Simulation summary

At the PET-OMat-S (machine-learned potential) level, CLYC (cesium lithium yttrium chloride) (ε_[001] = -2.4%, uniaxial) shows an average volume per atom of 30 Å³ per atom. As measured, unstrained Cs2LiYCl6 (Fm-3m) has a volume of 28.82 Å³/atom (diffraction).
According to PW91, wurtzite gallium(III) antimonide (P6$_3$mc) ([11$\bar{2}$0] axis strained by -1.5%, remaining dimensions unchanged) (remark: doubtful: differences from other cells or methods may come from unequal k-meshes, smearings or other settings; without LO-TO splitting) has a highest-frequency Γ mode without LO–TO splitting of 223 cm-1. Experimentally, GaSb (F-43m) has a highest zone-centre phonon of 226 cm⁻¹ (by Raman scattering, on a bulk sample).